Calculated properties

Within r2SCAN, the (001) surface of La2Sb (space group P4/nmm) (9.0 Å film) is found to have a γ_surf of 0.69 J m⁻².
Ca2Ag3AlSn4 (space group C222, #21) was studied in HISS, where its density of states N(E) averaged over approximately E_F ± 0.4 eV equals 0.168 states/eV per atom.
In3Ga2As2Sb3 (space group I-4m2) was studied in r2SCAN, where its enthalpy of formation equals -0.26 eV atom⁻¹.
Within r2SCAN+rVV10, a neutral Sc-on-Cu antisite in ScNi4Cu (space group F-43m) (24-atom cell, from the pure elements) (remark: doubtful: it includes the strain energy of another functional's geometry) is found to have an E_form of -1.70 eV.
CsMnBr3 (space group P63/mmc, #194) was studied in PBEsol (remark: not the ground state), where its maximum site-projected spin moment equals 4.457 μ_B. Measurements on CsMnBr3 (P63/mmc) find an ordered moment of 3.3 μB (for Mn, neutron diffraction).
Within r2SCAN+rVV10, a neutral Ni antisite on the Ge site (Ni(Ge)) (9-fold site) in Hf2TiNi4Ge4 (space group Immm, #71) (33-atom supercell, referenced to the pure elements) is found to have an E_form of 1.99 eV.
Within PBEsol, a Hf-on-Sc substitution (Hf(Sc)) in ScNbAs (space group P4/nmm, #129) (1 out of 8) is found to have a density of states N(E) averaged over approximately E_F ± 0.4 eV of 0.562 states/eV per atom.
A neutral H interstitial defect (H(i)) in SnSiO4 (space group Cmmm, #65) (24-atom supercell) was studied in r2SCAN, where its largest displacement of a host atom equals 0.389 Å.